DFT results

Q: What does PBEsol give for the La-Pt-Ga-Al compound La₂Pt₄GaAl₃ (P4̄m2) (remark: without LO-TO splitting)?
A: The highest phonon wavenumber at q = 0 (without LO–TO splitting) is 341 cm⁻¹.

Q: What does SevenNet-l3i5 (machine-learned potential) give for the Cu-Pt compound Cu₅Pt₃ (P4/mmm) (remark: without LO-TO splitting)?
A: The highest phonon wavenumber at q = 0 (without LO–TO splitting) is 212 cm⁻¹.

Task: estimate the MACE-MPA-0 (machine-learned potential) result for Ta₂Sc₃N₅O₂ (I4/mmm) (remark: without LO-TO splitting).
Answer: highest phonon wavenumber at q = 0 (without LO–TO splitting) 980 cm⁻¹

Q: What does HSE06+D3(BJ) give for C6H4S4 (P-1) (remark: doubtful: the cell isn't fully relaxed; without LO-TO splitting)?
A: The highest phonon wavenumber at q = 0 (without LO–TO splitting) is 3251 cm⁻¹.

Task: estimate the SevenNet-l3i5 (machine-learned potential) result for L12 Pd₃Ti (-1.2% biaxial strain in the (111) plane) (remark: without LO-TO splitting).
Answer: highest phonon wavenumber at q = 0 (without LO–TO splitting) 227 cm⁻¹

Task: estimate the HSE06+D3(BJ) result for C₃₄H₂₈N₄ (C2/m) (at 3 GPa) (remark: without LO-TO splitting).
Answer: highest phonon wavenumber at q = 0 (without LO–TO splitting) 3292 cm⁻¹

Q: What does MACE-MPA-0 (machine-learned potential) give for Al₂PdIr₂MnTi₂ (P4̄m2) (remark: without LO-TO splitting)?
A: The highest phonon wavenumber at q = 0 (without LO–TO splitting) is 306 cm⁻¹.

Task: estimate the PET-OMat-S (machine-learned potential) result for iridium cobalt palladium silicide (Ir₂CoPdSi₂) (P3m1) (remark: without LO-TO splitting).
Answer: highest phonon wavenumber at q = 0 (without LO–TO splitting) 357 cm⁻¹

Q: What does PET-OMAD-S (machine-learned potential) give for the Hf-Al compound HfAl₁₂ (Fm3̄m) (remark: without LO-TO splitting)?
A: The highest phonon wavenumber at q = 0 (without LO–TO splitting) is 480 cm⁻¹.

Q: What does PBEsol give for Zn₂Pb₂SSe₃ (R3m) (remark: without LO-TO splitting)?
A: The highest phonon wavenumber at q = 0 (without LO–TO splitting) is 247 cm⁻¹.

Task: estimate the MACE-MPA-0 (machine-learned potential) result for Cr₂IrPO₈ (Cmmm) (remark: without LO-TO splitting).
Answer: highest phonon wavenumber at q = 0 (without LO–TO splitting) 817 cm⁻¹

Q: What does PET-OMat-S (machine-learned potential) give for V7W5 (Cmmm) (remark: without LO-TO splitting)?
A: The highest phonon wavenumber at q = 0 (without LO–TO splitting) is 289 cm⁻¹.

Q: What does PET-OMAD-S (machine-learned potential) give for the La-Ag-Au-Ga compound La₄AgAuGa₄ (Cm) (remark: without LO-TO splitting)?
A: The highest phonon wavenumber at q = 0 (without LO–TO splitting) is 188 cm⁻¹.

Task: estimate the LDA result for the Ag-Zn compound AgZn₅ (P6̄2m) (remark: without LO-TO splitting).
Answer: highest phonon wavenumber at q = 0 (without LO–TO splitting) 258 cm⁻¹

Q: What does PET-OMat-S (machine-learned potential) give for lanthanum vanadium boride (LaV₂B₂) (I4/mmm) (remark: without LO-TO splitting)?
A: The highest phonon wavenumber at q = 0 (without LO–TO splitting) is 475 cm⁻¹.

Task: estimate the MACE-MPA-0 (machine-learned potential) result for the Ta-Pt-Al compound Ta₆PtAl (Pm3̄) (remark: without LO-TO splitting).
Answer: highest phonon wavenumber at q = 0 (without LO–TO splitting) 167 cm⁻¹

Task: estimate the SevenNet-0 (machine-learned potential) result for Sb₂AsBi (I4̄2d) (remark: without LO-TO splitting).
Answer: highest phonon wavenumber at q = 0 (without LO–TO splitting) 112 cm⁻¹

Task: estimate the MACE-MPA-0 (machine-learned potential) result for iridium nickel silicide (IrNi₂Si₆) (I4/mmm) (remark: without LO-TO splitting).
Answer: highest phonon wavenumber at q = 0 (without LO–TO splitting) 340 cm⁻¹

Task: estimate the EAM (force field) result for the Pd-Pt compound PdPt₆ (R3̄m) (remark: without LO-TO splitting).
Answer: highest phonon wavenumber at q = 0 (without LO–TO splitting) 154 cm⁻¹

Task: estimate the PBEsol result for the Mg-Rh-Al compound Mg₂RhAl₃ (R3̄m) (remark: without LO-TO splitting).
Answer: highest phonon wavenumber at q = 0 (without LO–TO splitting) 464 cm⁻¹

Task: estimate the r2SCAN result for Cs₂UO₂Cl₄ (cesium uranyl chloride) (C2/m) (+2.25% biaxial strain in the (001) plane, other dimensions held) (remark: without LO-TO splitting).
Answer: highest phonon wavenumber at q = 0 (without LO–TO splitting) 911 cm⁻¹
Measurements on unstrained Cs2UO2Cl4 (C2/m) find a highest zone-centre phonon of 922 cm⁻¹ (infrared spectroscopy).

Task: estimate the HSE06 result for Y2AuZn3 (P4mm) (remark: without LO-TO splitting).
Answer: highest phonon wavenumber at q = 0 (without LO–TO splitting) 166 cm⁻¹

Q: What does MACE-MPA-0 (machine-learned potential) give for the Sc-Pt-Ga compound Sc₂PtGa (P4/mmm) (remark: without LO-TO splitting)?
A: The highest phonon wavenumber at q = 0 (without LO–TO splitting) is 211 cm⁻¹.

Task: estimate the r2SCAN result for the Ca-In-Bi compound Ca₂InBi₅ (I4/mmm) (remark: without LO-TO splitting).
Answer: highest phonon wavenumber at q = 0 (without LO–TO splitting) 141 cm⁻¹

Task: estimate the PET-OMat-S (machine-learned potential) result for PtAgCuAl (Pmmm) (remark: without LO-TO splitting).
Answer: highest phonon wavenumber at q = 0 (without LO–TO splitting) 237 cm⁻¹

Task: estimate the SevenNet-0 (machine-learned potential) result for Ni₃MoGe₂Si₂ (Amm2) (remark: without LO-TO splitting).
Answer: highest phonon wavenumber at q = 0 (without LO–TO splitting) 389 cm⁻¹

Task: estimate the PBEsol result for AgAuSn (F-43m) (remark: without LO-TO splitting).
Answer: highest phonon wavenumber at q = 0 (without LO–TO splitting) 141 cm⁻¹

Q: What does PBEsol give for the Pt-Cu-Al-In compound Pt₆Cu₃AlIn₂ (C2/m) (remark: without LO-TO splitting)?
A: The highest phonon wavenumber at q = 0 (without LO–TO splitting) is 297 cm⁻¹.

Task: estimate the MACE-MPA-0 (machine-learned potential) result for Ca4PSe2Cl (I4/mmm) (remark: without LO-TO splitting).
Answer: highest phonon wavenumber at q = 0 (without LO–TO splitting) 237 cm⁻¹

Q: What does PBEsol give for Sb6TeO12 (R-3) (remark: without LO-TO splitting)?
A: The highest phonon wavenumber at q = 0 (without LO–TO splitting) is 731 cm⁻¹.

Q: What does PBEsol give for Hf2MoCd (P4/mmm) (remark: without LO-TO splitting)?
A: The highest phonon wavenumber at q = 0 (without LO–TO splitting) is 197 cm⁻¹.

Q: What does PET-OMat-S (machine-learned potential) give for the Nb-Co-Zn compound Nb₃Co₈Zn (P3m1) (remark: without LO-TO splitting)?
A: The highest phonon wavenumber at q = 0 (without LO–TO splitting) is 367 cm⁻¹.